Within AM05, GeO₃Ti in No. 221 is found to have a strong-absorption onset (α = 10 μm⁻¹) of 2.745 eV, a R(589 nm) of 32.84 %, a n at 589 nm of 3.684, an extinction coefficient κ (λ = 589 nm) of 0.035, a n at 193 nm of 1.443 and an extinction coefficient κ (λ = 193 nm) of 2.371. Al₃In₃S₂Te₄ in No. 8 was studied in r²SCAN+D3(BJ), where its calculated bandgap equals 1.57 eV. CCu₃S₄ in No. 121 (uniaxially strained by +1% along [001], zero transverse strain) was studied in HISS (remark: doubtful: the average over energy may be far from the value at the Fermi level itself, and can even change the other way), where its near-Fermi-level density of states (DOS, window half-width ≈ 0.2 eV) equals 0.548 states/eV per atom. C10H4P2S2 in P21/c was studied in r²SCAN+D4, where its directional harmonic mean hole mass ⟨1/mh*⟩⁻¹ equals 1.653 m_0. C₃H₃N₃S₃ in No. 2 (P = 1 GPa) was studied in HSE06+D3(BJ), where its calculated lowest direct bandgap equals 3.067 eV. Within PET-MAD-S 1.6 (machine-learned potential), half-Heusler NiSbY ((001) biaxial strain, ε = -1.6%) is found to have a volume of 20.6 Å³ per atom. In experiments on unstrained NiSbY (F-43m), the volume is 20.96 Å³/atom (diffraction). AsFe₄La₂N₂P in No. 38 (FM state) was studied in optB88-vdW, where its near-Fermi-level density of states (DOS, window half-width ≈ 0.4 eV) equals 0.785 states/eV per atom and its max. atomic spin moment ms equals 0.007 μB. Au₂Ni in No. 63 was studied in DFT (r2SCAN), where its volume equals 15.2 Å³ per atom. B4P3Bi in I-42m was studied in DFT (r2SCAN), where its directional harmonic mean hole mass ⟨1/mh*⟩⁻¹ equals 0.258 m_0, its Hill shear modulus equals 137.5 GPa, its Hill-averaged Young's modulus equals 312.5 GPa, its C11 equals 291.9 GPa and its C12 equals 66.94 GPa. Within PET-OMat-S (machine-learned potential), ScSe₄Tl₂Y in No. 10 is found to have a bulk modulus B of 40 GPa. Within DFT-PBEsol, Hg₂S₃TeZn₂ in No. 8 is found to have a volume of 24.3 Å³ per atom. As₅BGa₃In in No. 160 (P = 6 GPa) was studied in PET-OMAD-S (machine-learned potential), where its volume equals 20.3 Å³ per atom. Within hybrid DFT (HSE06), AgCu₂Zn in No. 123 (remark: without LO-TO splitting) is found to have a highest phonon wavenumber at q = 0 (without LO–TO splitting) of 197 cm-1. BC₃Fe₂ in No. 42 was studied in PBEsol+SOC, where its net spin moment equals 0.66 μB per atom. Within r²SCAN+D3(BJ), CO₂ phase III (P = 1 GPa) is found to have a directional harmonic mean hole mass ⟨1/mh*⟩⁻¹ of 2.543 m_0. Within CHGNet 0.3.0 (machine-learned potential), Ag2InSbSe4 in I-4m2 (+1% biaxial strain in the (001) plane) is found to have a volume of 23.8 Å³ per atom. C₆H₈O₄ in No. 1 (under biaxial strain of +3.6% in the (010) plane, other dimensions fixed) was studied in SCAN+rVV10 (remark: doubtful), where its effective mass of electrons equals 3.02 m_0. Within HSEsol, BCaGe₂Ru₂ in No. 123 is found to have a near-Fermi-level density of states (DOS, window half-width ≈ 0.2 eV) of 0.263 states/eV per atom. Within PET-OMat-S (machine-learned potential), Co₄CuNi in No. 174 (remark: without LO-TO splitting) is found to have a highest phonon wavenumber at q = 0 (without LO–TO splitting) of 281 cm-1. Within DFT-PBEsol, Cd3Y3RhCuZn in P-62c (on the lattice of Mg3Y3RhCuZn) is found to have a near-Fermi-level density of states (DOS, window half-width ≈ 0.4 eV) of 0.651 states/eV per atom. Within hybrid DFT (HSE06), P2-NaCoO2 in P63/mmc (+4.5% shear strain between [1-100] and [0001]) (remark: doubtful: two programs disagree under PBEsol) is found to have a calculated lowest direct bandgap of 4.164 eV. MnFe3Ni12 in P4/mmm (on the lattice of MnPd3Ni12) was studied in DFT (r2SCAN), where its C13 equals 113.2 GPa, its C33 equals 231.6 GPa, its C44 equals 120.7 GPa, its max. atomic spin moment ms equals 3.779 μB, its polycrystalline Poisson's ratio ν (Hill average) equals 0.253 and its longitudinal sound velocity vl (polycrystalline) equals 5.735 km/s. ScSiO in R-3m (on the lattice of YSiO) was studied in DFT (r2SCAN), where its avg. NN distance rNN equals 2.221 angstrom and its ⟨d⟩ from the Sc site to its 4 NNs equals 2.209 angstrom. Within MS1, In2Cu2Sn3 in I4/mmm is found to have a near-Fermi-level density of states (DOS, window half-width ≈ 0.2 eV) of 0.430 states/eV per atom. Within r²SCAN+rVV10, NbTaW4CN5 in Pm is found to have a volume of 10.4 Å³ per atom. Al₃HfPd₄ in No. 166 ((0001) biaxial strain, ε = -2%) was studied in PET-OMAD-S (machine-learned potential), where its volume equals 14.9 Å³ per atom. HfO₆Sn₂Sr in No. 216 was studied in DFT (r2SCAN) (remark: doubtful), where its directional harmonic mean hole mass ⟨1/mh*⟩⁻¹ equals 1.035 m_0. YZnSn in P63/mmc was studied in HISS, where its calculated bandgap equals 0.00 eV. PtTaTe₄ in No. 10 was studied in DFT-PBEsol (remark: doubtful: it includes the strain energy of another functional's geometry), where its E_form equals -0.29 eV per atom. Pd₅SnTe₂ in No. 139 ((001) biaxial strain, ε = -2%) was studied in rev-vdW-DF2, where its volume equals 19.4 Å³ per atom. Within DFT (r2SCAN), FePd in No. 221 (remark: not the ground state) is found to have a net spin moment of 1.77 μB per atom. In experiments on FePd (disordered fcc, Fm-3m), the saturation moment per atom is 1.5 μB (298 K, atomically disordered). Ir4Pt5 in I4/mmm was studied in PET-OMat-S (machine-learned potential), where its E_form equals 0.07 eV per atom.